formula	space group	case	functional	remark	result	lab value
YbMn2Ge2	I4/mmm	-	PBEsol	not the ground state; 4f moments left out	spin polarisation near the Fermi level -22.48 %; largest spin moment on one atom 2.098 μB	ordered moment = 3.03 μB (for Mn, at 10 K, by neutron diffraction, on a powder)
Y2Ni3MnGe4	No. 115	-2.4% biaxial strain in the (001) plane, other dimensions held	r2SCAN	doubtful	spin polarisation near the Fermi level 6.38 %; energy relative to the unstrained cell 17.06 meV/atom	-
Hf2Co3Zn	No. 164	-	r2SCAN	doubtful	spin polarisation near the Fermi level 20.86 %	-
Mn2Fe3Ni2	No. 107	-2% biaxial strain in the (110) plane	r2SCAN	doubtful	spin polarisation near the Fermi level -9.81 %; largest spin moment on one atom 2.976 μB	-
Cu2InO4	No. 88	-	r2SCAN	-	spin polarisation near the Fermi level 82.64 %; largest spin moment on one atom 0.309 μB	-
UMn2Sn2	No. 139	-	MS0	not the ground state	spin polarisation near the Fermi level 1.41 %; largest spin moment on one atom 3.423 μB	-
Eu2Zn2GeSn	No. 187	-	PBEsol	-	spin polarisation near the Fermi level 88.77 %; shear modulus (Hill average) 37.19 GPa; Young's modulus (Hill average) 89.76 GPa; elastic constant C11 133.5 GPa; elastic constant C12 33.73 GPa; elastic constant C13 38.67 GPa	-
CsMnF6	R-3m	-	r2SCAN	-	spin polarisation near the Fermi level 100 %; largest spin moment on one atom 2.073 μB	-